DFT results

Zr₆N₆Te₂S (space group P-31m) / HISS / atomic volume: 15.8 A^3/atom
Mg3V2O8 (space group R-3m) / DFT (PBEsol) / atomic volume: 11.1 A^3/atom
Ti₄Mn₄VFe₃Al₄ (space group P-43m) / MACE-MPA-0 (machine-learned potential) / atomic volume: 13.0 A^3/atom
BaSr₃Pt₈Ge₂Sb₆ (space group Fmm2) / SevenNet-l3i5 (machine-learned potential) / atomic volume: 23.4 A^3/atom
Cd3Hg2Se2S3 (space group Imm2) / DFT (PBEsol) / atomic volume: 26.4 A^3/atom
Sc₅TiAs₆ (space group C2/m) / MACE-MPA-0 (machine-learned potential) / atomic volume: 20.0 A^3/atom
Sc₈PdCu₂ (space group C2/m) / r2SCAN meta-GGA / atomic volume: 20.6 A^3/atom
AcZn₂VN₄ (space group I-42m) / r2SCAN meta-GGA / atomic volume: 13.2 A^3/atom
HfAuN (space group Pmmn) / DFT (PBEsol) / atomic volume: 15.6 A^3/atom
In2AsSb (space group I-42d) / r2SCAN meta-GGA / atomic volume: 31.7 A^3/atom
TiNb₂Co₄Ag (space group C2/m) / PET-OMat-S (machine-learned potential) / atomic volume: 13.9 A^3/atom
NbSe₂ (space group Cmcm) / rVV10 / atomic volume: 23.1 A^3/atom [measured: NbSe2 (P-6m2): volume 21.56 Å³/atom (diffraction)]